Formula & Symmetry & Case & Method & Remark & Computed band gap E$_g$ [eV] & experiment \\
\hline
(110)-oriented TaPd surface & P4/mmm, #123 & film 7.9 angstroms in thickness & HISS & - & 0.0 & - \\
(100)-oriented SnSi$_4$C surface & Imm2, #44 & film 7.1 angstroms in thickness & DFT-LDA & - & 0.0 & - \\
(10$\bar{1}$0)-oriented HCoO$_2$ surface & R$\bar{3}$m, #166 & film 5.8 angstroms in thickness & TM & - & 0.0 & - \\
(001)-oriented CdHfF$_6$ surface & Fm$\bar{3}$m, #225 & film 12.6 angstroms in thickness & r²SCAN+D3(BJ)-ATM & - & 6.0 & - \\
YGa$_6$ & P4/nbm, #125 & - & DFT-LDA & - & 0.0 & - \\
BeZn3Te4 & I-42m & (100) surface, 14.9 Å film & r2SCAN meta-GGA & - & 1.3 & - \\
M-YTaO4 & C2/c & - & DFT-LDA & - & 4.0 & band gap = 5.0 eV (transmittance) \\
(010)-oriented Y$_6$GaTe$_5$ surface & C2/m, #12 & film 12.8 angstroms in thickness & HSE06 hybrid DFT & - & 0.0 & - \\
AgScCdAl & Pmmm, #47 & - & DFT (PBEsol) & - & 0.0 & - \\
(110)-oriented CoPt$_2$ surface & I4/mmm, #139 & film 9.6 angstroms in thickness & HSE03 & - & 0.0 & - \\
(11$\bar{2}$0)-oriented NaLiBe$_2$As$_2$ surface & P$\bar{3}$m1, #164 & film 5.7 angstroms in thickness & TPSS & - & 1.3 & - \\
WIr$_3$ & - & (100)-oriented film, approximately 9 Å in thickness, {0001}-oriented in the parent hexagonal frame, nickel in place of the outermost iridium & HSE06 hybrid DFT & - & 0.0 & - \\
NaCu$_2$N & P4/mmm, #123 & - & DFT (PBEsol) & - & 0.0 & - \\
MnFe$_6$Al$_5$ & Cmmm, #65 & - & SCAN+rVV10 & doubtful & 0.0 & - \\
Ba$_2$ZnIn & - & (110)-oriented film, thickness ≈ 14 Å, Y substituted for the outermost Ba & HSE03 & - & 0.0 & - \\
Zr4CN & I41md & (110) surface, 8.1 Å film & HSE06 hybrid DFT & - & 0.0 & - \\
NbTe$_3$ & P2$_1$/m, #11 & - & rev-vdW-DF2 & - & 0.0 & - \\
(10$\bar{1}$0)-oriented TaAl surface & P6$_3$/mmc, #194 & film 12.6 angstroms in thickness & HISS & - & 0.0 & bulk TaAl (phase not stated): band gap = 0 eV (metallic, no gap) \\
(010)-oriented Cd$_2$ZnWO$_6$ surface & P2$_1$/c, #14 & film 8.2 angstroms in thickness & DFT (PBEsol) & - & 2.0 & - \\
(10$\bar{1}$0)-oriented La$_3$RuIn surface & P6$_3$/mmc, #194 & film 13.0 angstroms in thickness & HSEsol & - & 0.0 & - \\
HfNbTi$_3$C$_5$ & I4mm, #107 & - & r²SCAN+D3(BJ)-ATM+SOC & - & 0.0 & - \\
ScZrS & P4/nmm, #129 & - & r²SCAN+SOC & - & 0.0 & - \\
(10$\bar{1}$0)-oriented TiCu$_2$Al surface & P6$_3$/mmc, #194 & film 10.6 angstroms in thickness & r2SCAN meta-GGA & - & 0.0 & - \\
Y$_4$N$_2$BrCl$_5$ & Cm, #8 & - & r2SCAN meta-GGA & - & 2.4 & - \\